Calculated properties

Compound	Space group	experiment	Functional	Volume [Å³ per atom]
Mg2Zr5N8	F222, no. 22	-	r2SCAN meta-GGA	12.5
CdAl2Te4	Pc, no. 7	-	r2SCAN+rVV10	32.4
La3Ge5	P-62c, no. 190	-	r2SCAN meta-GGA	24.9
Mg6Cd6PbSn11P24	C2	-	HSEsol	24.7
Eu3(BO3)2	C2/c, no. 15	Eu3(BO3)2 (R-3c): volume = 13.54 Å³/atom (diffraction)	r2SCAN meta-GGA	13.5
Co4P3S	Pm	-	r2SCAN+rVV10	11.6
Mg4Zn4P12ON24	Cm	-	r2SCAN+rVV10	11.6
Hg2ScIn3Sn2S12	Imm2, no. 44	-	r2SCAN+rVV10	23.5